DFT results

When HfSnS4 in P-3m1 is calculated with vdW-DF-cx, the mean atomic volume is 22.2 Å³/atom.

We ran PET-OMAD-S (machine-learned potential) on SiGeC4As8 in P-43m and found that its mean atomic volume is 69.9 Å³/atom.

When 39R-carborundum is calculated with CHGNet 0.3.0 (machine-learned potential), the mean atomic volume is 10.5 Å³/atom. Measurements on SiC (P3m1) find a volume of 10.35 Å³/atom (diffraction).

We ran DFT-r2SCAN on Si2C3 in R3m (at 12 gigapascals) and found that its mean atomic volume is 8.9 Å³/atom.

We ran DFT-PBEsol on Ba2Zr6BCl17 in I4/m (under biaxial strain of +2.4% in the (110) plane) and found that its mean atomic volume is 25.6 Å³/atom. Experimentally, unstrained Ba2Zr6BCl17 (I4/m) has a volume of 25.01 Å³/atom (diffraction).

We ran DFT-PBE on NbVN2 in P3m1 and found that its mean atomic volume is 9.8 Å³/atom.

When Ag3Sb in Pmm2 is calculated with DFT-r2SCAN, the mean atomic volume is 19.7 Å³/atom. Experiment gives Ag3Sb (Pmm2) a volume of 18.93 Å³/atom (diffraction).

We ran r2SCAN+rVV10 on PbGeCO in P3m1 and found that its mean atomic volume is 16.3 Å³/atom.

When Cd5ZnS6 in P3m1 (under biaxial strain of +0.5% in the (0001) plane) is calculated with CHGNet 0.3.0 (machine-learned potential), the mean atomic volume is 25.3 Å³/atom.

We ran DFT (LDA) on Pb2TiTaO6 in P4/mmm (+0.8% uniaxial strain parallel to [110]) and found that its mean atomic volume is 12.4 Å³/atom.

We ran PET-OMAD-S (machine-learned potential) on Sn2GeSi7 in R3m (under biaxial strain of +3% in the (0001) plane) and found that its mean atomic volume is 23.9 Å³/atom.

When HgZnSe2 in R3m is calculated with Stillinger-Weber (force field), the mean atomic volume is 25.3 Å³/atom.

We ran MACE-MPA-0 (machine-learned potential) on Sr2HfTiO6 in Pmm2 (under biaxial strain of -3% in the (001) plane) and found that its mean atomic volume is 13.2 Å³/atom.

We ran MACE-MPA-0+D3(BJ) (machine-learned potential) on Sr2ZrSnO6 in P4mm and found that its mean atomic volume is 14.1 Å³/atom.

When gallium mononitride is calculated with PBE+D3(BJ), the mean atomic volume is 11.7 Å³/atom. In the lab, GaN (P63mc) shows a volume of 11.52 Å³/atom (diffraction).

When Al3P2As in I-4m2 is calculated with DFT-PBEsol, the mean atomic volume is 21.3 Å³/atom.

We ran EAM (force field) on CoPtNi2Al4 in I4/mmm (under biaxial strain of -0.5% in the (001) plane) and found that its mean atomic volume is 13.4 Å³/atom.

We ran DFT-PBEsol on Na2SrPbS4 in I-42m and found that its mean atomic volume is 25.5 Å³/atom.

When aluminium antimonide is calculated with DFT-PBE, the mean atomic volume is 30.3 Å³/atom. Measurements on AlSb (F-43m) find a volume of 28.86 Å³/atom (diffraction).

When L12 Ag3In (at 10 gigapascals) is calculated with CHGNet 0.3.0 (machine-learned potential), the mean atomic volume is 17.4 Å³/atom. Measurements on Ag3In (Pm-3m) at ambient pressure find a volume of 17.79 Å³/atom (diffraction).

When Cd2SeS in Pmn2_1 (under biaxial strain of +1.5% in the (001) plane) is calculated with Stillinger-Weber (force field), the mean atomic volume is 26.7 Å³/atom.

We ran DFT-PBE on TiHfCN in P4/mmm (under biaxial strain of -1% in the (001) plane) and found that its mean atomic volume is 10.8 Å³/atom.

We ran PET-OMAD-S+D3(BJ) (machine-learned potential) on In6PAs4Sb in Pm (under biaxial strain of -1% in the (001) plane) and found that its mean atomic volume is 27.5 Å³/atom.

When Cs2SnGeBr3Cl3 in Pmmm is calculated with MACE-MPA-0 (machine-learned potential), the mean atomic volume is 35.7 Å³/atom.

We ran SCAN on D022 tantalum trialuminide and found that its mean atomic volume is 15.5 Å³/atom. In the lab, it shows a volume of 15.75 Å³/atom (293 K, diffraction).

We ran MACE-MPA-0 (machine-learned potential) on GeZr2TiO8 in C2/m and found that its mean atomic volume is 11.7 Å³/atom.

When VAlO3 in R32 is calculated with DFT-PBEsol, the mean atomic volume is 9.2 Å³/atom.

We ran DFT (LDA) on Ag3Sn in P-6m2 (at 5 gigapascals) and found that its mean atomic volume is 17.3 Å³/atom. In the lab, Ag3Sn (Pmmn) at ambient pressure shows a volume of 18.49 Å³/atom (diffraction).

We ran DFT-PBE on In2GaAlSe6 in R3 and found that its mean atomic volume is 24.1 Å³/atom.

We ran DFT-PBEsol on magnesium orthogermanate in Fd-3m and found that its mean atomic volume is 10.1 Å³/atom. When it is measured, the volume is 10.01 Å³/atom (diffraction).

When BaPd2Sb2 in P4/mmm is calculated with CHGNet 0.3.0 (machine-learned potential), the mean atomic volume is 26.4 Å³/atom.

We ran DFT-PBE on omega-phase titanium (+0.5% uniaxial strain parallel to [11-20]) and found that its mean atomic volume is 17.2 Å³/atom. As measured, unstrained Ti (P63/mmc) has a volume of 17.64 Å³/atom (diffraction).